Task: estimate the GW (G₀W₀@PBE) result for w-BN (-1.5% (0001) biaxial strain).
Answer: calculated bandgap 6.57 eV
Experiment gives unstrained BN (hexagonal, P63/mmc) a band gap of 6.5 eV (approximate).

Task: estimate the revTPSS result for GeSiO4 (No. 9) (+2% equibiaxial strain in (100), other strain components zero).
Answer: calculated lowest direct bandgap 4.406 eV

Task: estimate the MACE-MPA-0 (machine-learned potential) result for NiSi2 (Fm-3m) (+2.4% uniaxial strain along [001], other dimensions held) (remark: without LO-TO splitting).
Answer: highest Γ-point phonon frequency 263 cm^-1

Task: estimate the WC result for NbMoS3 (P21/m) (+0.75% shear strain between [001] and [010]).
Answer: density of states within about 0.2 eV of the Fermi energy 0.353 states/eV per atom

Task: estimate the GGA-PBE result for MnP-type IrSi (No. 62) (+6.75% shear, axes [100] and [010]) (remark: without LO-TO splitting).
Answer: highest Γ-point phonon frequency 424 cm^-1

Task: estimate the SevenNet-l3i5 (machine-learned potential) result for Sn3SSeTe (P3m1) (on the lattice of Pb3SSeTe).
Answer: single-crystal elastic constant C44 2.11 GPa and Poisson's ratio ν_H in the Hill approximation 0.382

Task: estimate the DFT-LDA result for MgZnO2 (No. 8).
Answer: calculated lowest direct bandgap 1.858 eV
In experiments on MgZnO2 (alloy, P63mc), the band gap is 4.5 eV (film).

Q: What does DFT-LDA give for anatase-type ZrO2 (I41/amd) (+0.5% uniaxial strain along [001])?
A: The mean electronic dielectric constant ε_∞ is 4.473, the n_∞ (orientational average) is 2.115 and the birefringence Δn (n_e − n_o) is -0.048.
In the lab, unstrained ZrO2 (phase not stated) shows an electronic permittivity of 4.8 (refractive index squared), a refractive index of 2.15 and a size of the birefringence of 0.07.